[r2SCAN] orthorhombic La4AuO4I3 (space group Amm2, no. 38): conduction-band density of states effective mass = 0.92 mₑ, electron effective mass in the lightest direction = 0.54 mₑ, heaviest principal electron mass = 1.35 mₑ, energy separation to the next conduction band at the CBM = 0.76 eV, density of states effective mass of holes mdh = 7.55 mₑ, minimum eigenvalue of the hole effective-mass tensor = 2.50 mₑ
[r2SCAN] tetragonal Li4Hf16Pd17Sn17 (space group I-4, no. 82): formation energy = -0.75 eV per atom
[r2SCAN+D4] HfNF (space group Pmmn): total magnetic moment per atom = 0.00 Bohr magnetons per atom
[r2SCAN] tetragonal ZrNi2Ga5 (space group I4/mmm, no. 139): phonon-limited resistivity at 300 K along the most conductive direction (r2SCAN) = 18.28 uOhm cm, resistivity anisotropy ρ_max/ρ_min (r2SCAN) = 1.68, ρph(77 K) from Ziman's formula with r2SCAN = 3.51 uOhm cm, temperature coefficient of resistivity (TCR) due to electron-phonon scattering at 300 K, calculated with r2SCAN = 0.358 % per K, τ_Drude (300 K, r2SCAN) = 12.0 fs, plasma energy ħω_p (r2SCAN) = 4.39 eV
[r2SCAN] monoclinic BaLu2S4 (space group P2/m, no. 10): formation energy = -2.37 eV per atom
[r2SCAN] tetragonal PaZrPt4 (space group I4mm, no. 107): density = 16.30 g cm⁻³, cohesive energy per atom = 6.95 eV per atom, density of states at the Fermi energy = 0.323 per eV per atom
[r2SCAN] tetragonal lithium hydrogen sulfide (LiHS) (space group P4/nmm, no. 129): cell volume per atom = 17.1 Å^3/atom [experimental value: LiHS (Ama2): volume = 15.90 Å³/atom (diffraction)]
[r2SCAN] NiAs-type RhBi: formation energy = -0.19 eV per atom
[PBEsol] trigonal Tl2Pd5Se6 (space group P-3m1, no. 164): formation energy = -0.36 eV per atom
[r2SCAN] K9Ca3Rh4Si4 (space group P4/mmm): median-to-maximum ratio of the plasma frequencies along the three principal axes = 1, average interband ε2 from 800 to 2500 nm = 10.6, mean absorption cross section per unit volume of a small sphere in water at wavelengths from 700 to 1350 nm = 17.1 μm² per μm³, mean absorption cross section per unit volume of a small sphere in water at wavelengths from 400 to 700 nm = 58.2 μm² per μm³
[r2SCAN+rVV10] PtSc6Cl10 (space group P-1): density = 3.42 g cm⁻³, E_hull (compound itself excluded from the hull) = 0 meV atom⁻¹, cohesive energy per atom = 4.80 eV per atom
[r2SCAN] hexagonal Mg2PtGe (space group P63/mmc, no. 194): cell volume per atom = 17.6 Å^3/atom
[r2SCAN] orthorhombic Cs2AgSnCl5 (space group Ima2, no. 46): hole effective mass in the heaviest direction = 0.85 mₑ, splitting between the top two valence bands at the VBM = 0.22 eV, minimum energy separation to the next conduction band for states near the CBM = 0.11 eV, minimum splitting between the top two valence bands near the VBM = 0.12 eV, magnitude of the exchange splitting of the conduction band edge = 0.00 eV, magnitude of the exchange splitting of the valence band edge = 0.00 eV
[RPBE against the same mixture] tetragonal PdBe12 (space group I4/mmm, no. 139), compare: mixture: E_RPBE(compound) − E_RPBE(competing-phase mixture) = 78 meV atom⁻¹
[r2SCAN] tetragonal Zr3ReIn2 (space group P4/mmm, no. 123): cell volume per atom = 20.9 Å^3/atom
[PBEsol] Na8S3 (space group R-3m): cell volume per atom = 25.9 Å^3/atom
[PBEsol] Ca2Pd (space group I4/mmm): density = 3.78 g cm⁻³, density of states at the Fermi energy = 0.58 per eV per atom
[r2SCAN] monoclinic Re2RuB (space group C2/m, no. 12): density = 16.55 g cm⁻³, E_hull (compound itself excluded from the hull) = 18 meV atom⁻¹, cohesive energy per atom = 7.11 eV per atom, density of states at the Fermi energy = 0.43 per eV per atom
[r2SCAN] hexagonal NbHSeS (space group P63mc, no. 186): electron effective mass m* = 0.70 mₑ
[r2SCAN] cubic ScRh3 (space group Pm-3m, no. 221): total magnetic moment per atom = 0.00 Bohr magnetons per atom
[vdW-DF-cx] Li2TeCl6 (space group P-31m): cell volume per atom = 23.7 Å^3/atom
[r2SCAN+rVV10] hexagonal KZnBi (space group P63/mmc, no. 194): total magnetic moment per atom = 0.00 Bohr magnetons per atom
[r2SCAN] monoclinic ordered RbTa0.5Nb0.5O3 (space group C2/m, no. 12): cell volume per atom = 16.7 Å^3/atom
[rev-vdW-DF2] ScGe2Cl6F (space group P-6m2): density = 2.74 g cm⁻³, E_hull (compound itself excluded from the hull) = 215 meV atom⁻¹
[PBE] YSb4Te3 (space group Pm-3m): formation energy = -0.28 eV per atom
[r2SCAN] orthorhombic sodium aluminum tetrafluoride (NaAlF4) (space group Pnc2, no. 30): cell volume per atom = 11.4 Å^3/atom [experimental value: NaAlF4 (Cmcm): volume = 11.86 Å³/atom (293 K, diffraction)]
[r2SCAN+D4, averaged at 300 K] orthorhombic Cd3Se2Br2 (space group Pmc21, no. 26): average hole effective mass = 0.82 mₑ
[r2SCAN+rVV10] tetragonal Ba3HfS5 (space group P4/mmm, no. 123): computed EP at the smallest direct gap = 0.00 eV
[anisotropic Eliashberg theory in PBEsol] cubic Li3Zn (space group Fm-3m, no. 225): Tc obtained by solving the anisotropic Eliashberg equations = 3.6 K
[DD-RSH-CAM with spin-orbit coupling] Na2ZnSnS4 (space group I-4): computed VBM–CBM gap = 4.10 eV [experimental value: band gap = 3.1 eV (tetragonal)]
[r2SCAN, of the electrons alone, at long wavelengths] NaAuF4 (space group P4/mbm): RI = 1.551, Δn = 0.039
[r2SCAN] cubic LiCu4In (space group F-43m, no. 216): phonon-limited resistivity at 300 K along the most conductive direction (r2SCAN) = 9.07 uOhm cm, resistivity anisotropy ρ_max/ρ_min (r2SCAN) = 1, ρph(77 K) from Ziman's formula with r2SCAN = 1.61 uOhm cm, temperature coefficient of resistivity (TCR) due to electron-phonon scattering at 300 K, calculated with r2SCAN = 0.36 % per K, τ_Drude (300 K, r2SCAN) = 11.5 fs, plasma energy ħω_p (r2SCAN) = 6.84 eV